First-principles data

| formula | symmetry | system | theory | remark | result | lab value |
|---|---|---|---|---|---|---|
| MnFePtNi | Pmmm | +1.6% biaxial strain in the (010) plane | GGA-PBE | - | distance from Pt to its farthest first-shell neighbor 2.681 Å; (010) out-of-plane strain -2.273 % | - |
| Zr4Ir7Co intermetallic | C2/m, #12 | - | PET-OMat-S (machine-learned potential) | - | GH 99.89 GPa; E_VRH 261.9 GPa | - |
| HfVCSi | R3m | at 5 GPa | LAK | - | density of states within about 0.2 eV of the Fermi energy 0.465 states/eV per atom; ⟨vF⟩ 3.955 10⁵ m/s; spin polarization near the Fermi level 9.58 %; highest spin moment of any atom 0.735 Bohr magnetons | - |
| SrTiNi2Bi2 intermetallic | R3m, #160 | (0001) biaxial strain, ε = -0.8% | DFT-LDA | - | density of states within about 0.2 eV of the Fermi energy 0.307 states/eV per atom | - |
| ordered In0.5Al0.5As0.25Sb0.75 | Imm2, #44 | - | PET-OMat-S (machine-learned potential) | - | volume 26.0 Å³/atom | - |
| ordered In0.5Ga0.5N | R3m, #160 | (0001) biaxial strain, ε = -1.2% | GGA-PBE | - | (0001) out-of-plane strain 0.620 % | - |
| w-BN | P63mc, #186 | - | SevenNet-l3i5 (machine-learned potential) | doubtful: it includes the strain energy of another functional's geometry | structural energy difference relative to the P63/mmc form 77.86 meV/atom | - |
| SnPtTe4 (tin platinum telluride) | P3m1, #156 | - | r2SCAN+D3(BJ) | - | formation energy -0.28 eV/atom | - |
| CdI2-type HfS2 | - | - | optB88-vdW | - | volume 22.3 Å³/atom | - |
| Ta3WMo4N4 (tantalum tungsten molybdenum nitride) | P4mm, #99 | - | PET-MAD-S 1.6 (machine-learned potential) | - | elastic stiffness c44 127.6 GPa | - |
| PbO (lead oxide) | - | free-standing 2D crystal | DFT-LDA | - | EA 2.34 eV | - |
| Sn3PtS7Se | R3m, #160 | +1% axial strain in the [0001] direction | GGA-PBEsol | doubtful | one-third of the trace of the high-frequency dielectric tensor 8.275; polarization-averaged long-wavelength refractive index 2.877 | - |
| rorisite (CaFCl) | P4/nmm, #129 | (100) in-plane biaxial strain of +3.6%, no out-of-plane cell relaxation | GGA-PBE | without LO-TO splitting | top zone-centre optical mode 316 1/cm | - |
| CrTaS4 | P-6m2 | at 1 GPa | rev-vdW-DF2 | - | volume 17.3 Å³/atom | - |
| Mg6S4SeTe | P3m1, #156 | - | MACE-MPA-0 (machine-learned potential) | - | formation energy -1.27 eV/atom | - |
| Cs2VCl3Br3 | R3m | at 3 GPa | r²SCAN | - | density of states within about 0.2 eV of the Fermi energy 0.550 states/eV per atom; spin polarization near the Fermi level 100 %; highest spin moment of any atom 1.031 Bohr magnetons | - |
| γ-Y2Si2O7 | - | (001) biaxial strain, ε = -0.75% | PET-OMat-S (machine-learned potential) | - | volume 13.1 Å³/atom | unstrained Y2Si2O7 (C2/m): volume 12.92 Å³/atom (280 K, diffraction) |
| MnNiP (manganese nickel phosphide) | P-62m, #189 | (0001) biaxial strain, ε = +3% | RPBE | - | density of states within about 0.2 eV of the Fermi energy 0.688 states/eV per atom; spin polarization near the Fermi level -71.23 %; highest spin moment of any atom 2.296 Bohr magnetons | - |
| Na2TaNbO6 | R3 | - | SevenNet-0 (machine-learned potential) | - | lowest ω_opt(Γ) (< 0 if imaginary) 72.71 1/cm | - |
| ordered FeS0.5Se0.5 | P21/m, #11 | [100] axis strained by -3%, remaining dimensions unchanged | GGA-PBEsol | - | computed bandgap 0.00 eV | - |
| ordered In0.2Ga0.8Sb | Cm, #8 | - | SevenNet-l3i5 (machine-learned potential) | - | lowest ω_opt(Γ) (< 0 if imaginary) 38.62 1/cm | - |
| NaLaAl2Ge2 (sodium lanthanum aluminum germanide) | Pmm2, #25 | - | DFT-LDA | - | density of states within about 0.2 eV of the Fermi energy 0.376 states/eV per atom | - |
| ordered ZnSe0.5S0.5 | P-4m2, #115 | (001) biaxial strain, ε = +2% | GGA-PBE | - | computed smallest direct gap 1.587 eV | - |
| RbTlTe2 (rubidium thallium telluride) | P63/mmc, #194 | - | r2SCAN+SOC | - | volume 37.9 Å³/atom | - |